First-principles data

NaCuHgSnS4 (I-4) by AM05 → volume per atom 23.8 Å3/atom
PbNb₂O₆ (lead niobate) (C2/m), -1.5% equibiaxial strain in (001) by WC → calculated minimum vertical band gap 2.962 eV
Ga₆AlP₅As₂ (R3m) by DFT-PBEsol (remark: doubtful) → electron effective mass 0.14 mₑ
W2Mo (Cmmm) by DFT-HSE06 → volume per atom 15.7 Å3/atom
Ba2AuTlO4 (P4/mmm) by DFT-PBEsol → electronic density of states near the Fermi level (within about 0.2 eV) 0.041 states/eV per atom
V₂MoCu (P4/nmm) by MACE-MPA-0 (machine-learned potential) → volume per atom 13.8 Å3/atom
Ca₄TaSbN₆ (C2) by DFT-HSE06 → ρ_calc 4.845 g/cc, mean NN distance 2.112 Å, unit-cell parameter a 10.43 Å, b-axis lattice constant 6.774 Å, cell length c 6.000 Å, ∠(a, c) of the conventional cell 117.8 °
Fe₂AlB₂ MAB phase by PBEsol+DMFT → calculated bandgap energy 0.00 eV; vs lab value: band gap = 0 eV (metallic, no gap)
Ti2Ni3 (C2/m) by AM05 → electronic density of states near the Fermi level (within about 0.2 eV) 0.963 states/eV per atom
Au₂PdZn (P4/mmm) by DFT (LDA) (remark: doubtful) → mean magnitude of the group velocity on the Fermi surface 9.080 10⁵ m/s
zinc-blende manganese monoxide by HISS → maximum phonon frequency at Γ (simulation cell) 519.9 1/cm, maximum local spin moment 4.338 Bohr magnetons; vs lab value: MnO (Fm-3m): ordered moment = 5 μB (for Mn, neutron diffraction)
MoGaO4 (Cmmm) by DFT-r2SCAN → calculated bandgap energy 0.00 eV
NiAs-type MgTe (P63/mmc), +4.5% shear strain between [1-100] and [11-20] by r²SCAN+D3(BJ)-ATM → wavenumber of the lowest-lying optical phonon at the Brillouin zone centre (negative if imaginary) 94.37 1/cm, direction-averaged optical dielectric constant 7.602, long-wavelength index of refraction (isotropic average) 2.757
Ba₃Bi₂ (P-3m1), at the lattice parameters of Sr₃Bi₂ by DFT-HSE06 → wavenumber of the lowest-lying optical phonon at the Brillouin zone centre (negative if imaginary) 54.11 1/cm
Ga3Sb3Te4Se2 (P-1) by PET-OMAD-S (machine-learned potential) → heat of formation -0.17 eV per atom
MoPt2Se4Te2 (P-3m1) by r²SCAN+rVV10 → magnetic moment 0.27 μB per atom
Ga₃Al₂AsBi₄ (Imm2) by DFT-r2SCAN → heat of formation -0.08 eV per atom
CsAg₂Cl₃ (Immm), at the lattice parameters of RbAg₂Cl₃ by SCAN → calculated minimum vertical band gap 2.622 eV
Ca2InGaN2 (P4mm), at 9 GPa by DFT-r2SCAN → volume per atom 15.5 Å3/atom
Al₇NP₃As₃ (R3m) by DFT-HSE06 → calculated minimum vertical band gap 0.974 eV
Al₄GaN₅ (Immm), -1.2% equibiaxial strain in (001) by r²SCAN+D4 → wavenumber of the lowest-lying optical phonon at the Brillouin zone centre (negative if imaginary) 180.3 1/cm, direction-averaged optical dielectric constant 5.054, long-wavelength index of refraction (isotropic average) 2.248
monoclinic Ba₂BiSbO₆, ε_[100] = +3%, uniaxial by DFT-r2SCAN → wavenumber of the lowest-lying optical phonon at the Brillouin zone centre (negative if imaginary) -57.30 1/cm, direction-averaged optical dielectric constant 4.925, long-wavelength index of refraction (isotropic average) 2.219
Ba₂PbF₆ (Immm), -0.8% equibiaxial strain in (010) by SevenNet-l3i5+D3(BJ) (machine-learned potential) (remark: without LO-TO splitting) → highest Γ-point phonon frequency 308 1/cm
anti-NiAs-type niobium mononitride, at p = 10 GPa by mBEEF → volume per atom 10.2 Å3/atom; vs lab value: NbN (P63/mmc) at ambient pressure: volume = 10.55 Å³/atom (diffraction)
LiTaRuPb (F-43m) by PBEsol+DMFT → maximum PM-phase persistent d-shell moment 0.050 Bohr magnetons, largest instantaneous d-shell magnetic moment 1.468 Bohr magnetons
InGaPSb (P3m1) by SCAN+rVV10 → electronic density of states near the Fermi level (within about 0.2 eV) 0.145 states/eV per atom
Sr₂ScSbO₆ (I4/m), +1.6% equibiaxial strain in (110) by DFT-PBEsol (remark: without LO-TO splitting) → highest Γ-point phonon frequency 743 1/cm
ZnYSn2 (I4/mmm) by DFT-HSE06 → wavenumber of the lowest-lying optical phonon at the Brillouin zone centre (negative if imaginary) 35.78 1/cm
BiScSeTe₂ (R-3m) by DFT-HSE06 → electron effective mass 0.18 mₑ
BaRu2BP (I4mm) by HISS → volume per atom 18.5 Å3/atom
Gd₂Si₂O₇ (gadolinium disilicate) (C2/m), +1.5% equibiaxial strain in (100) by r²SCAN+SOC → magnetic moment 1.27 μB per atom
MgHfAsP (P2/m) by LDA (VWN) → electronic density of states near the Fermi level (within about 0.4 eV) 0.197 states/eV per atom